Simulation summary

LuZrFeGe2 (C2/m) / MACE-MPA-0 (machine-learned potential) / volume 17.9 Å³/atom
rhombohedral C2Ge2Si3 (R3m, #160), under 1.5 GPa pressure / LDA / theoretical band gap 0.00 eV
tetragonal MoRh2TaTi2 (P4mm, #99) / GGA-PBEsol / formation energy -0.38 eV/atom
monoclinic C22H12S2 (P2_1, #4), under 2 GPa pressure / r²SCAN+D4 / mean electron effective mass 1.76 m_e
CuMoO4 (C2/c) / HSE / net magnetic moment 0.17 μB/atom
cubic C2Co6GaMg (Fm-3m, #225), FM ordering / r²SCAN / density of states within about 0.2 eV of the Fermi level 0.412 states/eV per atom / spin polarisation near the Fermi level 4.70 % / largest spin moment on one atom 1.045 μB
hexagonal titanium dioxide (P6_222, #180), relaxed from P6222 / GFN1-xTB (tight binding) / volume 17.0 Å³/atom; vs experimental value: TiO2 (P42/mnm): volume 10.40 Å³/atom (diffraction)
Ti2CoAl5 (C2/m) / HISS / density of states within about 0.2 eV of the Fermi level 0.307 states/eV per atom / shear modulus (Hill average) 79.70 GPa / Young's modulus (Hill average) 196.3 GPa / Poisson's ratio (Hill average) 0.232 / longitudinal speed of sound in a polycrystal 7.506 km/s / transverse speed of sound in a polycrystal 4.436 km/s
monoclinic Co2FePt4Ru2 (Cm, #8) / r²SCAN / mean distance from the Ru site to its 12 nearest neighbours 2.699 Å
trigonal AlCoCuIr (P3m1, #156) / SevenNet-l3i5 (machine-learned potential) / bulk modulus 189 GPa
NaAgIn2Se4 (Fmm2) / GGA-PBEsol / theoretical band gap 0.35 eV
monoclinic LiNaSSe3V2 (C2/m, #12), (001) plane strained biaxially by -1.5% / GW (G₀W₀@HSE06) / theoretical band gap 0.87 eV